DFT results

TiMo2Se6 (#156)
functional: DFT (LDA)
density of states within about 0.2 eV of the Fermi energy: 0.205 states/eV per atom

CdWN2 (#194), in the unit cell of ZnWN2
functional: DFT-HSE06
calculated smallest direct gap: 2.247 eV
orientationally averaged effective hole mass (harmonic average): 0.676 m_e
Hill shear modulus: 182.8 GPa
Hill Young's modulus E_H: 485.6 GPa
C11: 716.4 GPa
C12: 350.8 GPa

Sr2CoGe (#160), uniaxial [0001] strain of -2%
functional: DFT-HSE06
density of states within about 0.2 eV of the Fermi energy: 0.810 states/eV per atom

CaMnAlIn2 (#123), in the unit cell of BaMnAlIn2
functional: PBEsol+SOC
remark: doubtful: the run may have ended in a false, metastable or unconverged electronic or spin state
total magnetic moment per atom: 0.21 μ_B/atom

CaZnSn (#194)
functional: DFT-HSE06
atomic volume: 25.4 Å3/atom
experiment: CaZnSn (P63mc): volume 23.86 Å³/atom (diffraction)

SnZnSSe (#156), +3% equibiaxial strain in (0001)
functional: DFT-HSE06
calculated band gap: 1.21 eV

Hg5ZnS4TeSe (#6)
functional: GAM
calculated band gap: 0.00 eV

TiIn2AlO6 (R3), +2% biaxial strain in the (0001) plane
functional: MACE-MPA-0 (machine-learned potential)
strain energy E_s: 8.655 meV per atom
half-trace of the in-plane stress tensor (compression negative): 6.066 GPa

Ta2Mo4C3 (#12), ordered C2/m structure with 39% unlike-atom pairs
functional: PET-OMat-S (machine-learned potential)
relative energy taking the C2/m atomic ordering with 50% unlike-species pairs as zero: -0.699 meV per atom

Ni5Co2Sn (#139)
functional: optB88-vdW
total magnetic moment per atom: 0.59 μ_B/atom

ordered Zn0.25Hg0.75S0.5Se0.5 (#42)
functional: PET-OMat-S (machine-learned potential)
remark: without LO-TO splitting
maximum zone-center phonon frequency (no LO-TO splitting): 264 cm-1

CH4N2Se (#129), pressure: 0.5 GPa
functional: rev-vdW-DF2
atomic volume: 11.7 Å3/atom